Simulation summary

DFT-r2SCAN run on TiVNi2Si2 (Pmn21) finished: average volume per atom = 12.5 A^3/atom
rev-vdW-DF2 run on Cd5Te3Se2 (R3m) finished: average volume per atom = 32.7 A^3/atom
DFT-PBE run on Pd7Pt (Fm-3m) finished: average volume per atom = 15.4 A^3/atom
DFT-r2SCAN run on Mn(NH2)2 (C2/m) finished: average volume per atom = 9.6 A^3/atom; vs measured: Mn(NH2)2 (I41/acd): volume 9.42 Å³/atom (diffraction)